crystal; space group; case; theory; result; expt.
NbVO₅; P4/nmm; external pressure of 3 GPa; DFT-HSE06; "cell parameter a 6.704 Å; unit-cell edge length c 4.044 Å; ρ_calc 4.091 g/cc; mean nearest-neighbor separation 1.706 Å; shortest bond length from Nb to its first coordination sphere 1.752 Å; longest Nb–neighbour distance in the first coordination sphere 1.978 Å"; -
TaNbRu4Pt2; I4/mmm; -; DFT-r2SCAN; "cell parameter a 5.540 Å; unit-cell edge length c 7.694 Å; ρ_calc 15.03 g/cc; mean nearest-neighbor separation 2.745 Å"; -
PtHgF6; R-3; -; DFT-r2SCAN; "cell parameter a 5.127 Å; unit-cell edge length c 14.90 Å; ρ_calc 7.485 g/cc; mean nearest-neighbor separation 1.989 Å"; a = 5.13, c = 14.81 Å (LiSbF6 type, powder), density = 7.55 g/cm³ (LiSbF6 type, powder)
Ca2BeN2; I4/mmm; -; DFT-HSE06; "cell parameter a 3.542 Å; unit-cell edge length c 11.51 Å; ρ_calc 2.695 g/cc; mean nearest-neighbor separation 1.890 Å; mean separation ⟨d⟩ between calcium and its 5 closest neighbors 2.501 Å"; -
Zn₃S₂Se; P3m1; -; DFT-PBEsol; "cell parameter a 3.854 Å; unit-cell edge length c 9.450 Å; ρ_calc 4.633 g/cc; mean nearest-neighbor separation 2.337 Å; shortest bond length from Se to its first coordination sphere 2.402 Å; longest Se–neighbour distance in the first coordination sphere 2.439 Å"; -
ordered Hf₀.₅Ti₀.₅SeTe; P2/m; -; rVV10; "cell parameter a 6.544 Å; lattice parameter b 3.773 Å; unit-cell edge length c 6.596 Å; ρ_calc 6.528 g/cc; mean nearest-neighbor separation 2.700 Å; conventional-cell β 92.83 deg"; -
SnSi₄C; Imm2; external pressure of 4 GPa; DFT-r2SCAN; "cell parameter a 3.610 Å; lattice parameter b 3.742 Å; unit-cell edge length c 15.87 Å; ρ_calc 3.764 g/cc; mean nearest-neighbor separation 2.192 Å; shortest bond length from Sn to its first coordination sphere 2.234 Å"; -
ordered CdSe₀.₅Te₀.₅; P4̄m2; -; DFT-r2SCAN; "cell parameter a 4.497 Å; unit-cell edge length c 6.326 Å; ρ_calc 5.599 g/cc; mean nearest-neighbor separation 2.719 Å; shortest bond length from Te to its first coordination sphere 2.815 Å; longest Te–neighbour distance in the first coordination sphere 2.815 Å"; -
Nb₃Pd₂; I4/mmm; -; DFT-r2SCAN; "cell parameter a 2.794 Å; unit-cell edge length c 21.16 Å; ρ_calc 9.882 g/cc; mean nearest-neighbor separation 2.794 Å"; Nb0.6Pd0.4 (alloy, α-Mn type, I-43m): density = 10.2 g/cm³
KTe; Pbam; -0.8% biaxial strain in the (001) plane; DFT-r2SCAN; "cell parameter a 5.579 Å; lattice parameter b 10.74 Å; unit-cell edge length c 4.757 Å; ρ_calc 3.886 g/cc; mean nearest-neighbor separation 3.155 Å; shortest bond length from Te to its first coordination sphere 2.853 Å"; -
KAgF2; P63/mmc; -1.5% biaxial strain in the (11-20) plane; DFT-r2SCAN; "cell parameter a 3.499 Å; unit-cell edge length c 12.04 Å; ρ_calc 4.729 g/cc; mean nearest-neighbor separation 2.513 Å; shortest bond length from F to its first coordination sphere 2.494 Å; longest F–neighbour distance in the first coordination sphere 2.882 Å"; -
W₂GaC; R3m; +2.4% isotropic strain within the (0001) plane; DFT-r2SCAN; "cell parameter a 3.067 Å; unit-cell edge length c 19.68 Å; ρ_calc 13.97 g/cc; mean nearest-neighbor separation 2.280 Å; shortest bond length from Ga to its first coordination sphere 2.729 Å; longest Ga–neighbour distance in the first coordination sphere 3.067 Å"; -
AlBN2; P3m1; -1% biaxial strain in the (0001) plane; DFT-r2SCAN; "cell parameter a 2.829 Å; unit-cell edge length c 4.664 Å; ρ_calc 3.381 g/cc; mean nearest-neighbor separation 1.636 Å; shortest bond length from Al to its first coordination sphere 1.787 Å; longest Al–neighbour distance in the first coordination sphere 1.882 Å"; -
PbAt₂; Cmc2₁; -; r2SCAN+rVV10; "cell parameter a 4.613 Å; lattice parameter b 7.974 Å; unit-cell edge length c 14.54 Å; ρ_calc 7.791 g/cc; mean nearest-neighbor separation 3.312 Å; mean separation ⟨d⟩ between astatine and its 3 closest neighbors 3.312 Å"; -
CrB-type YGe; Cmcm; -1.6% isotropic strain within the (001) plane; DFT-r2SCAN; "cell parameter a 4.212 Å; lattice parameter b 10.56 Å; unit-cell edge length c 3.998 Å; ρ_calc 6.032 g/cc; mean nearest-neighbor separation 2.805 Å; shortest bond length from Ge to its first coordination sphere 2.688 Å"; YGe (Cmcm): a = 4.262, b = 10.694, c = 3.941 Å (powder, diffraction, on the paper's own axes)
SnSe; P3m1; +2.4% isotropic strain within the (0001) plane; r2SCAN+rVV10; "cell parameter a 4.015 Å; unit-cell edge length c 4.452 Å; ρ_calc 5.282 g/cc; mean nearest-neighbor separation 2.769 Å; shortest bond length from Sn to its first coordination sphere 2.769 Å; longest Sn–neighbour distance in the first coordination sphere 2.769 Å"; unstrained SnSe (orthorhombic distorted rock salt, Pnma): density = 6.18 g/cm³ (300 K)